We ran HISS on BaHfN2 (space group P4/nmm) and found that its theoretical E$_g$^dir is 2.872 eV. When it is measured, the smallest direct gap is 2.18 eV (298 K, diffuse reflectance).

We ran HSE06 on Rb2AuBr (space group Fm-3m) and found that its theoretical E$_g$^dir is 3.873 eV.